First-principles data

monoclinic NaSb in P2<sub>1</sub>/c was studied in HSE, where its computed energy gap equals 0.9 eV. In experiments on it, the band gap is 0.82 eV.
Within G0W0 with spin-orbit coupling, monoclinic Ba<sub>2</sub>Mg<sub>3</sub>As<sub>2</sub>Te<sub>2</sub> in P2/m is found to have a computed energy gap of 2.4 eV.
orthorhombic tellurium(IV) oxide in Fdd2 was studied in HSE, where its computed energy gap equals 4.4 eV. In experiments on TeO2 (P41212), the band gap is 3.58 eV (powder, 295 K, diffuse reflectance).
trigonal Cs<sub>3</sub>KBeSe<sub>3</sub> in P31c was studied in HSE, where its computed energy gap equals 3.1 eV.
VNiCl6 in #148 was studied in r2SCAN+rVV10, where its computed energy gap equals 0.5 eV.
orthorhombic TiNiGe in Pnma was studied in GGA-PBE, where its computed energy gap equals 0.0 eV.
Within r²SCAN, monoclinic Rb<sub>8</sub>Gd<sub>2</sub>O<sub>7</sub> in P2<sub>1</sub>/c is found to have a computed energy gap of 2.2 eV.
orthorhombic RuTeSe in Pca2<sub>1</sub> was studied in HSE, where its computed energy gap equals 1.1 eV.
Within HSE, Rb3Ca2MgBi3 in Cmme is found to have a computed energy gap of 1.2 eV.
Within r²SCAN, cubic Mg<sub>16</sub>TiAl<sub>12</sub> in I-43m is found to have a computed energy gap of 0.0 eV.
Within r²SCAN, monoclinic Na<sub>2</sub>Ti<sub>2</sub>TeO<sub>8</sub> in C2/m is found to have a computed energy gap of 3.3 eV.
Within r²SCAN, CuSeO4·H2O in P-1 is found to have a computed energy gap of 1.5 eV.
orthorhombic Mg(IO<sub>3</sub>)(IO<sub>4</sub>) in Pmn2<sub>1</sub> was studied in HSE, where its computed energy gap equals 3.6 eV.
Within HSE, tetragonal Na<sub>2</sub>CaBiH in P4/mmm is found to have a computed energy gap of 0.9 eV.
Within HSE, rock-salt lanthanum monoantimonide is found to have a computed energy gap of 0.0 eV. Measurements on it find a band gap of 0 eV (NaCl type, a metal, no gap).
orthorhombic antimony sesquioxide in Iba2 was studied in HSE, where its computed energy gap equals 3.0 eV. Experiment gives Sb2O3 (senarmontite, Fd-3m) a band gap of 4.2 eV.